Computed values

| Compound | Symmetry | System | Method | Remark | Result | experiment |
|---|---|---|---|---|---|---|
| BaGdCuO$_2$(BO$_3$) | No. 100 | - | r2SCAN meta-GGA | - | ΔE$_f$ -2.7 eV atom⁻¹ | - |
| Ni5Ge2 | P63cm | - | r2SCAN meta-GGA | - | ΔE$_f$ -0.2 eV atom⁻¹ | - |
| K$_2$CuNbSe$_4$ | No. 70 | Zr replacing Nb | the study of a defect (r2SCAN+rVV10, against HSE06's band edges, with one trapped carrier's self-interaction removed) | - | E$_{form}$ (mid-gap Fermi level, growth conditions favoring the defect) 0.74 eV | - |
| Sr$_{19}$In$_9$N$_9$ | No. 12 | - | r2SCAN+rVV10 | - | ΔE$_f$ -0.7 eV atom⁻¹ | - |
| Na3Ca3AlSb4 | P63mc | - | HSE06+D3 | - | total magnetic moment per atom 0.0 μB per atom | - |
| SnGe$_2$As$_3$ | No. 164 | - | optB86b-vdW | - | total magnetic moment per atom 0.0 μB per atom | - |
| Hf$_2$Te$_3$ | No. 148 | - | r2SCAN+rVV10 | - | total magnetic moment per atom 0.0 μB per atom | - |
| AlSbI$_6$ | No. 11 | - | r2SCAN+rVV10 | - | total magnetic moment per atom 0.0 μB per atom | - |
| TiNb2O7 | P1 | - | HSE06 hybrid DFT | - | calculated smallest valence-to-conduction band separation at the same k-point 3.64 eV; calculated E$_{gap}$ with SO coupling 3.63 eV | - |
| pyrochlore Hg$_2$Ru$_2$O$_7$ | - | - | r2SCAN meta-GGA | - | ΔE$_f$ -0.9 eV atom⁻¹ | - |
| GeICl$_3$ | No. 11 | - | r2SCAN+rVV10 | - | calculated VBM–CBM gap 3.5 eV | - |
| cubic BaSnO3 | Pm-3m | - | r2SCAN+rVV10 | - | electron density-of-states effective mass 0.20 m_0; hole DOS mass 6.36 m_0; smallest vertical gap to the next band up among states near the conduction band edge 3.79 eV; lightest principal electron mass 0.20 m_0; electron effective mass in the heaviest direction 0.20 m_0; absolute CBM offset between spin channels 0.00 eV | BaSnO3 (cubic perovskite, Pm-3m): electron mass 0.19 m_e (doped, film, 300 K, FTIR free carrier absorption with Hall carrier concentration) |
| ordered Mg$_{0.25}$Hg$_{0.75}$S | No. 215 | - | HSE06 hybrid DFT | - | calculated smallest valence-to-conduction band separation at the same k-point 1.34 eV | - |
| Nb$_3$O(10-14) | No. 167 | - | r2SCAN meta-GGA | - | r2SCAN molecular adsorption energy of CH$_4$ -0.21 eV | - |
| Ag$_2$HgSnSe$_3$S(010) | No. 8 | - | r2SCAN meta-GGA | on (010), next to Hg and Se | r2SCAN activation energy for dissociation of adsorbed H$_2$ 0.98 eV; DFT-r2SCAN reaction barrier for H$_2$ dissociation starting from the free molecule and clean surface 0.927 eV; r²SCAN transition state energy for dissociative chemisorption of H$_2$ 0.93 eV | - |
| CdI2-type GeI$_2$ | - | - | the RPA on parting layers (on PBEsol's orbitals, with r2SCAN+U+rVV10's spacing and relaxation) | - | RPA exfoliation energy 12.6 meV/Å² | - |
| Cu$_2$ZrTe$_3$(20-1) | No. 12 | - | RPBE | - | DFT (RPBE) adsorption energy for H* 0.975 eV; RPBE adsorption energy of CO -0.53 eV; RPBE-calculated ΔE$_{ads}$(H) − ΔE$_{ads}$(CO) 1.51 eV | - |
| Fe$_4$Ti$_2$O$_9$ | No. 1 | element: O | r2SCAN+U | - | energy to create one oxygen vacancy on a crystal facet 5.66 eV | - |
| Ti$_6$CN(11-23) | No. 163 | - | r2SCAN meta-GGA | - | specific surface energy 2.3 J m-2 | - |
| Ti4SnO10 | P42/mnm | - | G0W0@r2SCAN, before the exciton | - | one-shot GW bandgap before subtracting the exciton binding energy 3.52 eV | - |
| BaAg$_2$CuV$_2$O$_8$ | No. 2 | - | r2SCAN meta-GGA | - | ΔE$_f$ -2.0 eV atom⁻¹ | - |
| Li2Pd2H | P4/mmm | - | GGA-PBEsol | - | total magnetic moment per atom 0.0 μB per atom | - |
| Ru$_3$Al$_2$Ge(10-10) | No. 164 | - | r2SCAN meta-GGA | - | vacuum work function 4.5 eV | - |
| Sr$_4$Mg$_4$Co$_3$Sn(PO$_4$)$_8$ | No. 1 | - | r2SCANh | - | calculated E$_{gap}$ with SO coupling 2.91 eV; theoretical density 3.99 g/cm3; signed distance to the hull of all other phases (positive above) 44 meV/atom | - |